DFT-HSE06 run on Am2RbSbS8 in Cm finished: theoretical smallest direct band-gap energy Eg,dir = 0.31 eV
r²SCAN+U run on URb2CsCl6 in P2_1/c finished: theoretical smallest direct band-gap energy Eg,dir = 2.41 eV, theoretical band gap with SOC = 2.15 eV
DFT-HSE06 run on C10H10FeN12O2 in P2_1/c finished: theoretical smallest direct band-gap energy Eg,dir = 2.63 eV, theoretical band gap with SOC = 2.62 eV
r²SCAN+U run on Co3YO6 in C2/m finished: theoretical smallest direct band-gap energy Eg,dir = 2.91 eV
r²SCAN+rVV10 run on K3La2TbSe6 in C2/m (remark: 4f levels left out) finished: theoretical smallest direct band-gap energy Eg,dir = 2.74 eV
DFT-HSE06 run on KCdZn2(BO3)2F in P-31c finished: theoretical smallest direct band-gap energy Eg,dir = 5.02 eV, theoretical band gap with SOC = 4.64 eV
DFT-HSE06 run on MnRb2H6 in Fm-3m finished: theoretical smallest direct band-gap energy Eg,dir = 4.55 eV
DFT-HSE06 run on NpCu2Tl2S4 in C2/m finished: theoretical smallest direct band-gap energy Eg,dir = 1.77 eV
DFT-HSE06 run on RbLi2AgBr4 in I-42m finished: theoretical smallest direct band-gap energy Eg,dir = 4.44 eV, theoretical band gap with SOC = 4.36 eV
DFT-HSE06 run on PuCdRbBr6 in P-31c finished: theoretical smallest direct band-gap energy Eg,dir = 3.50 eV
DFT-HSE06 run on Na2OHCl in P2_1/m finished: theoretical smallest direct band-gap energy Eg,dir = 5.65 eV, theoretical band gap with SOC = 5.65 eV
DFT-HSE06 run on Ba3Ag2Te4 in C2/m finished: theoretical smallest direct band-gap energy Eg,dir = 2.28 eV, theoretical band gap with SOC = 1.79 eV, theoretical lowest direct bandgap including spin-orbit interaction = 2.06 eV
DFT-HSE06 run on HoLa2Na3Se6 in C2/m (remark: 4f levels left out) finished: theoretical smallest direct band-gap energy Eg,dir = 3.07 eV
DFT-r2SCAN run on monoclinic vaterite (calcium carbonate) in C2/c finished: theoretical smallest direct band-gap energy Eg,dir = 5.84 eV
GW (G₀W₀@r²SCAN) run on Zr6O11 in Pmm2 finished: theoretical smallest direct band-gap energy Eg,dir = 1.81 eV, quasiparticle renormalization factor Z at the VBM = 0.75, QP renormalization factor Z_CBM = 0.75, theoretical band gap with SOC = 1.35 eV, theoretical lowest direct bandgap including spin-orbit interaction = 1.79 eV
DFT-HSE06 run on TaYCa2N4 in P2/m finished: theoretical smallest direct band-gap energy Eg,dir = 0.82 eV, theoretical band gap with SOC = 0.82 eV, theoretical lowest direct bandgap including spin-orbit interaction = 0.82 eV
r²SCAN+rVV10 run on AcY2Tl3Se6 in C2/m finished: theoretical smallest direct band-gap energy Eg,dir = 1.97 eV, theoretical band gap with SOC = 1.62 eV
DFT-HSE06 run on Cd2CuCs3F9 in C2/m finished: theoretical smallest direct band-gap energy Eg,dir = 4.07 eV
r²SCAN+rVV10 run on TaCs2I2Br4 in I4/mmm finished: theoretical smallest direct band-gap energy Eg,dir = 0.17 eV, theoretical band gap with SOC = 0.09 eV
DFT-HSE06 run on Cu2BaGeSe4 in I222 finished: theoretical smallest direct band-gap energy Eg,dir = 0.98 eV, theoretical band gap with SOC = 0.99 eV, theoretical lowest direct bandgap including spin-orbit interaction = 0.99 eV; vs experimental value: Cu2BaGeSe4 (P3121): band gap = 1.88 eV (powder); Cu2BaGeSe4 (trigonal, P31): band gap = 1.88 eV (single crystal)
DFT-HSE06 run on C14H18MgO in C2/c finished: theoretical smallest direct band-gap energy Eg,dir = 5.08 eV, theoretical band gap with SOC = 5.01 eV
DFT-HSE06 run on RbAuSe2 in Cmcm finished: theoretical smallest direct band-gap energy Eg,dir = 1.81 eV, theoretical band gap with SOC = 1.61 eV, theoretical lowest direct bandgap including spin-orbit interaction = 1.81 eV
DFT-HSE06 run on ScCu2YO4 in P-3m1 finished: theoretical smallest direct band-gap energy Eg,dir = 3.83 eV, theoretical band gap with SOC = 3.72 eV
DFT-HSE06 run on Cs3RbCd2H8 in P-3m1 finished: theoretical smallest direct band-gap energy Eg,dir = 4.77 eV, theoretical band gap with SOC = 4.52 eV